DFT results

| Formula | Space group | Case | lab value | Theory | Remark | Result |
|---|---|---|---|---|---|---|
| monoclinic Bi4MoWO12 | Cm | - | - | r²SCAN | - | E_form -1.80 eV per atom |
| monoclinic Ge6S3Se2Te | Cm | - | - | HSE | - | calculated largest energy gap near the Fermi level 0.581 eV; calculated energy of the lowest unoccupied state relative to the highest occupied state 0.581 eV |
| monoclinic Hf8NbC6 | C2/m | - | - | GGA-PBEsol | - | density of states N(E) averaged over approximately E_F ± 0.4 eV 0.482 states/eV per atom; energy relative to the composition-weighted average of Hf3C2 and Nb3C2 in their R-3m forms 2.835 meV per atom |
| hexagonal Mg14NbGa | P-6m2 | neutral magnesium vacancy defect (next to 12 Mg), 32-atom cell | - | r²SCAN | doubtful: the average over energy may be far from the value at the Fermi level itself, and can even change the other way | density of states N(E) averaged over approximately E_F ± 0.4 eV 0.427 states/eV per atom |
| monoclinic KCdFBrCl | Pm | - | - | HSEsol | - | calculated band gap 4.50 eV |
| cubic Ba2RuH6 | Fm-3m | neutral oxygen interstitial, 36-atom cell, from the pure elements | - | MACE-MPA-0 (machine-learned potential) | - | formation energy E_f -2.83 eV |
| tetragonal Rb2CdCl2Br2 | I4/mmm | - | - | HSE | - | calculated minimum vertical band gap 4.245 eV |
| orthorhombic Ti3TaW4 | Cmm2 | - | - | GGA-PBEsol | - | density of states N(E) averaged over approximately E_F ± 0.2 eV 1.173 states/eV per atom; G_Hill 72.37 GPa; isotropic Young's modulus in the Voigt–Reuss–Hill (VRH) scheme 195.3 GPa; Poisson's ratio ν_H in the Hill approximation 0.350; speed of sound (longitudinal, polycrystalline) 4.763 km/s; aggregate shear-wave velocity V_S 2.290 km/s |
| weberite-type Y3TaO7 | C2221 | - | volume 13.17 Å³/atom (diffraction) | r²SCAN | - | volume per atom 13.3 Å³/atom |
| Sc2RuCo | P4/mmm | (110) surface, 4.4 Å film | - | HSE | - | calculated band gap 0.00 eV |
| trigonal Zr2Ni12Si7 | P-3 | gallium atom occupying a silicon lattice site (6-fold site), 1 in 14 | - | r²SCAN+rVV10 | doubtful: the average over energy may be far from the value at the Fermi level itself, and can even change the other way | density of states N(E) averaged over approximately E_F ± 0.4 eV 0.493 states/eV per atom |
| TaRuCo | P63/mmc | (10-10) surface, 10.9 Å film | - | r²SCAN | - | total magnetic moment per atom 0.09 μ_B/atom |
| trigonal Ga2B4As3Sb3 | P3m1 | silicon atom occupying a boron lattice site (site 3 of 4), 1 in 12 | - | HSE | - | calculated largest energy gap near the Fermi level 0.721 eV; calculated energy of the lowest unoccupied state relative to the highest occupied state 0.000 eV |
| rhombohedral InS | R-3m | two-dimensional structure, 2 layers | - | LDA | - | average electron effective mass 0.20 m_0 |
| orthorhombic PbHg4Se5 | Imm2 | (100) face, 6.6 Å film | - | HISS | - | E_vac − E_CBM 4.06 eV |
| orthorhombic AgInBi | Immm | (001) face, 5.9 Å film | - | r²SCAN+SOC | - | density of states N(E) averaged over approximately E_F ± 0.2 eV 0.615 states/eV per atom |
| rhombohedral Ge2Bi2S2Te3 | R3m | neutral antisite sulfur on the tellurium sublattice (next to 6 Bi), 36-atom cell | - | r²SCAN+rVV10 | - | mean radial shift ⟨Δr⟩ of the defect's first neighbours (negative if inward) -0.138 Å; largest displacement of a host atom 0.269 Å |
| trigonal Cd3ZnS3Te | P3m1 | (11-20) face, 4.1 Å film | - | GGA-PBEsol | - | E_vac − E_CBM 3.51 eV |
| tetragonal In2Al2AsSb3 | P-4m2 | neutral antisite arsenic on the antimony sublattice (next to 4 In), 32-atom cell, from the pure elements | - | GGA-PBEsol | - | formation energy E_f -0.27 eV |
| monoclinic Sr5CaO6 | C2/m | (010) face, 16.1 Å film | - | GGA-PBEsol | - | E_vac − E_VBM 3.09 eV |
| oP10-CrB4 | - | - | - | OFR2 | - | calculated band gap 0.00 eV |
| SrRh6SiAs3 | P-6m2 | neutral As-on-Rh antisite (12-fold site), 33-atom cell | - | r²SCAN | - | mean radial shift ⟨Δr⟩ of the defect's first neighbours (negative if inward) 0.042 Å; largest displacement of a host atom 0.203 Å |
| trigonal Ta3MoZn8 | P3m1 | neutral zinc vacancy defect (site 3 of 4), 36-atom cell | - | GGA-PBEsol | - | density of states N(E) averaged over approximately E_F ± 0.4 eV 0.488 states/eV per atom |
| PdNiP | - | thin (100)-oriented layer, about 14 Å thick (on the ordered crystal's own axes) | - | optB88-vdW | - | density of states N(E) averaged over approximately E_F ± 0.2 eV 0.464 states/eV per atom |
| ZrHfO4 | I41/a | - | - | HSE | - | calculated band gap 5.73 eV |
| cubic YRhSb | F-43m | - | - | HSE | - | calculated band gap 0.00 eV |
| trigonal HfTiNbN3 | P3m1 | (11-20) face, 7.7 Å film | - | HSE | - | density of states N(E) averaged over approximately E_F ± 0.2 eV 0.285 states/eV per atom |
| rhombohedral Ta3Nb4Co6 | R-3m | (10-11) face, 12.6 Å film | - | GGA-PBEsol | - | density of states N(E) averaged over approximately E_F ± 0.2 eV 1.226 states/eV per atom |
| hexagonal Mo3Ru2Ni | P-6m2 | neutral ruthenium vacancy defect, 54-atom cell, from the pure elements | - | r²SCAN | - | formation energy E_f 2.82 eV |
| orthorhombic MgRhCo2C | Pmmm | lithium atom occupying a magnesium lattice site, 1 in 6 | - | GGA-PBEsol | - | substitution energy 0.79 eV |
| BaSr3Ir2O9 | P-3m1 | - | - | GGA-PBEsol | - | volume per atom 15.3 Å³/atom |
| Zr4Co7Ge6 | Im-3m | Mn substituting for Zr, 12.5% Mn | - | GGA-PBEsol | - | density of states N(E) averaged over approximately E_F ± 0.4 eV 0.539 states/eV per atom; spin polarization P close to the Fermi level 4.14 %; total magnetic moment per cell 4.231 μB; largest local spin magnetic moment μ_spin 3.549 μB |